DFT results

* Mn3GeTe4 [I-42m]: PET-OMat-S (machine-learned potential) (remark: not the ground state) elastic constant C44 10.94 GPa, Hill-averaged Poisson ratio 0.321, polycrystalline longitudinal sound velocity 2.917 km s⁻¹, polycrystalline shear wave velocity 1.496 km s⁻¹, elastic Debye temperature θD 155.7 K
* monoclinic sodium hydrogen selenide (NaHSe) [C2/m]: DFT-LDA (remark: doubtful: it relaxed to a cell whose proportions differ from the given one's by over 8%) enthalpy of formation -0.55 eV per atom; vs experiment: NaHSe (phase not stated): formation enthalpy = -27.8 kcal/mol (298 K)
* cubic CuAuAgIn [F4̄3m]: r2SCAN meta-GGA volumetric mass density 11.83 g/cc, ⟨dNN⟩ 2.803 Å, lattice parameter along the a axis 6.473 Å, mean Cu-site bond distance (CN = 8) 2.803 Å
* AlGa2N3 [Cmc21], on the lattice of AlIn2N3: HSEsol calculated minimum direct energy gap 2.339 eV; vs experiment: AlGa2N3 (alloy, P63mc): band gap = 4.09 eV (film, photoluminescence peak)
* monoclinic WMo₂S₃Se₃ [Cm]: rev-vdW-DF2 (remark: doubtful) electron effective mass m* 0.66 m0
* hexagonal RbKNaAs [P6₃mc]: SevenNet-l3i5 (machine-learned potential) elastic constant C44 8.91 GPa, Hill-averaged Poisson ratio 0.266, polycrystalline longitudinal sound velocity 3.063 km s⁻¹, polycrystalline shear wave velocity 1.729 km s⁻¹, elastic Debye temperature θD 174.4 K
* Hf2VNi3 [R-3m]: PET-OMat-S (machine-learned potential) bulk modulus 156 GPa
* rock-salt scandium phosphide [Fm3̄m]: r2SCAN meta-GGA atomic volume 18.9 Å^3/atom; vs experiment: volume = 18.74 Å³/atom (diffraction)
* C2H6Cd [P21/c], at 2 GPa: r²SCAN+D3(BJ) atomic volume 8.8 Å^3/atom; vs experiment: C2H6Cd (P21/c) at ambient pressure: volume = 11.16 Å³/atom (150 K, diffraction)
* FeMnSb2O8 [Cmmm]: r2SCAN meta-GGA volumetric mass density 5.947 g/cc, ⟨dNN⟩ 1.975 Å, lattice parameter along the a axis 6.455 Å, unit cell dimension b 6.865 Å, unit cell dimension c 6.078 Å, mean Fe-site bond distance (CN = 6) 2.028 Å
* tetragonal In₂BiS [P4/mmm]: GAM enthalpy of formation 0.06 eV per atom
* RbPbRhF6 [F-43m], at 6 GPa: OFR2 atomic volume 13.1 Å^3/atom
* rhombohedral IrCo₄Al₂ [R3m]: GGA-PBEsol atomic volume 11.9 Å^3/atom
* trigonal Ru₂AgCu₅ [P3m1], +1.5% [0001] uniaxial strain: LAK electronic DOS in a window of about ±0.2 eV centered on the Fermi energy 0.732 states/eV per atom, strain energy per atom 1.380 meV/atom, uniaxial tensile stress (negative in compression) 2.700 GPa
* Zr2CoPdSi2 [C2/m]: HSE06 hybrid DFT calculated E_gap 0.00 eV
* orthorhombic Rb₂CuAgHfTe₄ [C222]: GGA-PBEsol atomic volume 31.9 Å^3/atom
* Cu2Sb-type manganese aluminum germanide [P4/nmm], +1% [100] uniaxial strain: TASK electronic DOS in a window of about ±0.2 eV centered on the Fermi energy 0.412 states/eV per atom, spin polarization around the Fermi energy -29.12 %, maximum local spin moment 3.159 μ_B; vs experiment: unstrained MnAlGe (Cu2Sb type, P4/nmm): ordered moment = 1.7 μB (for Mn, M(I) site)
* cubic Sc₆In₂N [Fm3̄m], -1.5% (111) biaxial strain: GGA-PBEsol atomic volume 19.1 Å^3/atom
* trigonal ScHfTaO₆ [P3̄1c], -2.25% biaxial strain in (0001), no Poisson relaxation: PET-OMat-S (machine-learned potential) strain energy per atom 19.77 meV/atom, mean in-plane normal stress in the tension-positive convention -11.94 GPa
* monoclinic K₂TiBr₄I₂ [C2/m]: HSE06 hybrid DFT calculated minimum direct energy gap 2.473 eV
* trigonal MgCd₅SeTe₅ [P3m1]: GGA-PBEsol electron effective mass m* 0.07 m0
* hexagonal zinc sulphide (ZnS) [P6₃mc], +1% (0001) biaxial strain: PET-OMat-S (machine-learned potential) atomic volume 20.5 Å^3/atom; vs experiment: unstrained ZnS (10-layer polytype, P63mc): volume = 19.76 Å³/atom (diffraction)
* VFe8 [I4/mmm], -1.5% biaxial strain in the (001) plane: PBEsol+DMFT calculated E_gap 0.00 eV
* monoclinic La₄SnPbO₁₀ [P2/m], under uniaxial strain of +4.5% in the [010] direction, other dimensions fixed: r²SCAN+rVV10 calculated E_gap 1.37 eV